{"formula": "ThMn2Si2", "sg": "I4/mmm", "xc": "r2SCAN", "density ρ [g/cm³]": 7.49, "energy relative to the most stable decomposition products [meV atom⁻¹]": -105, "cohesive energy [eV atom⁻¹]": 4.98, "electronic density of states at the Fermi level N(E_F) [per eV per atom]": 0.36}
{"formula": "CuAl2-type Zr2Ni", "xc": "r2SCAN", "atomic volume [Å³/atom]": 18.3, "lab value": "volume = 18.47 Å³/atom (diffraction)"}
{"formula": "Li4IrRe3O8F16", "sg": "Pmm2, #25", "xc": "HSE06", "calculated band gap with SOC [eV]": 2.43}
{"formula": "NaZnP", "sg": "P4/nmm, #129", "xc": "r2SCAN+rVV10", "atomic volume [Å³/atom]": 18.3}
{"formula": "IrPtGe(210)", "sg": "Pnma, #62", "xc": "r2SCAN", "work function Φ [eV]": 5.05}
{"formula": "UOs2Si2", "sg": "I4/mmm", "xc": "r2SCAN", "density ρ [g/cm³]": 13.44, "energy relative to the most stable decomposition products [meV atom⁻¹]": -91, "cohesive energy [eV atom⁻¹]": 6.89, "electronic density of states at the Fermi level N(E_F) [per eV per atom]": 0.61}
{"formula": "three-coordinated O vacancy next to the Sc dopant in ZrO2 (Δμ(O) = −1 eV)", "xc": "VASP (PBEsol, Makov-Payne)", "remark": "Fermi level 2 eV below the conduction edge", "energy cost of forming the defect [eV]": 1.92}
{"formula": "Zr6CCl12", "sg": "R-3, #148", "xc": "HSE06", "calculated electronic band gap [eV]": 0.99}
{"formula": "delta-TiH2", "sg": "Fm-3m", "case": "no spin", "xc": "r2SCAN+rVV10", "density ρ [g/cm³]": 3.90, "cohesive energy [eV atom⁻¹]": 3.76, "electronic density of states at the Fermi level N(E_F) [per eV per atom]": 0.651, "lab value": "TiH2 (fcc, Fm-3m): density = 3.752 g/cm³; TiH2 (phase not stated): cohesive energy = 3.59 eV per atom"}
{"formula": "Pt2In3(0001)", "sg": "P-3m1, #164", "xc": "PBE", "work function Φ [eV]": 4.06}
{"formula": "AuBO3", "sg": "P63/mmc", "xc": "r2SCAN+rVV10", "density ρ [g/cm³]": 7.82, "energy relative to the most stable decomposition products [meV atom⁻¹]": 13, "cohesive energy [eV atom⁻¹]": 5.10}
{"formula": "Bi2O3 (bismuth(III) oxide)", "sg": "P-3m1, #164", "case": "(01-12) face", "xc": "r2SCAN+rVV10", "surface energy γ [J m-2]": 0.44}